Benchmark for LuCuW2O8 (P2/c)

Volume: calculated: r2SCAN+rVV10 11.75 Å³/atom; r²SCAN 11.93 Å³/atom | measured: 12.02 Å³/atom (diffraction)